DFT results

Tl2Se5 (C2/m) / the study of doping limits (r2SCAN+rVV10, against HSE06's band edges) / Fermi-level limit for hole doping, measured upward from the top of the valence band -0.28 eV
MgC2 (magnesium acetylide) (Pmn2_1), no spin / r2SCAN+rVV10 / calculated density 2.11 g/cc / atomization energy per atom 5.44 eV per atom; vs observed: MgC2 (tetragonal, P42/mnm): density 2.1 g/cm³
Sr16V7SiO32 (P-1) / r2SCAN+U / formation energy per atom -3.03 eV per atom
Zn7Be8OsS16 (P1) / r²SCAN / mean atomic volume 16.9 Å^3/atom
chalcopyrite AgInS2 (I-42d), Cr on Ag's site / r2SCAN, against HSE06's band edges / depth of the donor charge transition level from the CBM 0.17 eV / energy separation between the deepest defect level and the nearest band edge 0.17 eV / defect-related photoluminescence (PL) peak energy 1.11 eV / classical capture barrier height in the configuration coordinate diagram 1.65 eV
ordered BeTe0.75Se0.25 (I-42m) / r2SCAN+rVV10 / formation energy per atom -0.56 eV per atom
Sc6ZnTe2 (Pnma), (001) surface / r2SCAN+rVV10 / specific surface energy 1.15 J/m^2
LaSi2P6 (Cmc2_1) / r2SCAN+rVV10 / calculated density 3.39 g/cc / energy relative to competing phases -18 meV per atom / atomization energy per atom 4.48 eV per atom
Sc16ZrGe15O56 (R-3m) / r²SCAN / mean atomic volume 10.2 Å^3/atom
RaMo(PO4)2 (P-1) / r2SCAN+U / formation energy per atom -2.68 eV per atom
orthorhombic nickel germanide (Pnma) / r²SCAN / net transport spin polarization along the majority-spin direction 0.00 % / ω_p,min over all directions 4.77 eV / largest principal value of the plasma frequency tensor 5.48 eV / ρ_0λ 13.5 10⁻¹⁶ Ω m² / resistivity times electron mean free path along the axis where the product is smallest 11.9 10⁻¹⁶ Ω m² / product of bulk resistivity and mean free path along the least favourable axis 16.6 10⁻¹⁶ Ω m²
MnPd3Pt4 (I4/mmm) / r²SCAN / formation energy per atom -0.27 eV per atom
RbGdHgSe3 (Cmcm) / r²SCAN / magnetic moment per atom 0.00 μ_B/atom
HfZrN2 (R-3m), interstitial S / r²SCAN (remark: with one N atom pushed out of its site) / V(host + one S atom) − V(host) 23.4 Å3
Ce2ZrO6 (P-3m1), (0001) surface / r²SCAN / valence band maximum below the vacuum level 6.53 eV
pyrochlore lanthanum dititanate (Fd-3m) / r²SCAN / magnetic moment per atom 0.00 μ_B/atom
CuPS (Pnma) / r2SCANh / magnetic moment per atom 0.00 μ_B/atom
Cu2ZnGeTe4 (I-42m) / r2SCAN+rVV10 / {001} Wulff area fraction 9.6 %
CdGeI4 (C2/m) / r2SCAN+rVV10 / magnetic moment per atom 0.00 μ_B/atom
GaPSe4 (P-42c) / optB86b-vdW / formation energy per atom -0.23 eV per atom
AgCuCdSiS4 (I-4), V_S⁰, S-rich / r²SCAN / energy of formation 2.54 eV
Ca3La2Ag3CrF18 (P1) / r²SCAN (remark: the magnetic order is undecided) / magnetic moment per atom 0.11 μ_B/atom
KCuHfS3 (Cmcm) / HSE06 / computed E_g (direct) 1.68 eV / computed E_gap with SO coupling 1.62 eV; vs observed: band gap 1.7 eV (powder, diffuse reflectance), optical gap 1.7 eV (roughly, at an unstated temperature, by diffuse reflectance, on a powder)
cubic barium stannate (Pm-3m), (110) surface / r²SCAN / specific surface energy 1.38 J/m^2
Ag8Cd15Ga8GeS32 (P1) / r2SCANh / formation energy per atom -0.73 eV per atom
orthorhombic beryllium silicon nitride / G0W0@r2SCAN / bandgap calculated with G0W0 7.41 eV
CaAg2Au (I4/mmm) / r²SCAN / formation energy per atom -0.34 eV per atom
Sc5O7 (C2/m) / r²SCAN / mean atomic volume 10.9 Å^3/atom
Au3In20MoSe32 (Cm) / r2SCAN+rVV10 / formation energy per atom -0.56 eV per atom
SrZrN2 (R-3m) / r²SCAN / mean atomic volume 14.6 Å^3/atom
Sr6Ge5N2 (Pmmn), neutral N vacancy, N-rich / r²SCAN / energy of formation 1.86 eV
LiIn2PSe2 (Cc) / HSE06 / computed E_g (direct) 1.96 eV / calculated density 4.49 g/cc